Calculated properties

Within GFN1-xTB (tight binding), Ge3Si2C [I-4m2, no. 119] is found to have an average volume per atom of 19.7 Å³/atom. Au3Cu2In [P-6m2] was studied in r²SCAN, where its average volume per atom equals 16.5 Å³/atom. Within GGA-PBEsol, the Ti-Rh compound Ti2Rh [I4/mmm, no. 139] is found to have an average volume per atom of 14.9 Å³/atom. Within TPSSh, BeCdSi2As4 [I-4, no. 82] (-0.75% uniaxial strain parallel to [001]) is found to have an average volume per atom of 21.4 Å³/atom. Within PET-OMat-S (machine-learned potential), high-temperature Ru2Ge3 is found to have an average volume per atom of 15.6 Å³/atom. In the lab, Ru2Ge3 (P-4c2) shows a volume of 14.76 Å³/atom (diffraction). Within r²SCAN, HfSi [Cmcm] is found to have an average volume per atom of 16.8 Å³/atom. In the lab, HfSi (Pnma) shows a volume of 16.97 Å³/atom (diffraction). Within HSE, Ru2NiAl3 [P4/mmm] is found to have an average volume per atom of 12.8 Å³/atom. RuRhZnSn [F-43m] was studied in PET-OMat-S (machine-learned potential), where its average volume per atom equals 15.3 Å³/atom. Within r2SCAN+D3(BJ)-ATM, ZrAgAl [I4mm] is found to have an average volume per atom of 18.0 Å³/atom. Within r2SCAN+SOC, the Lu-Al compound LuAl [Pm-3m, no. 221] (-1.6% uniaxial strain parallel to [001]) is found to have an average volume per atom of 21.1 Å³/atom. Within r2SCAN+D3(BJ)-ATM, chalcopyrite MgGeAs2 is found to have an average volume per atom of 24.4 Å³/atom. Within DFT-LDA, ZrPtCuAl [F-43m] is found to have an average volume per atom of 15.3 Å³/atom.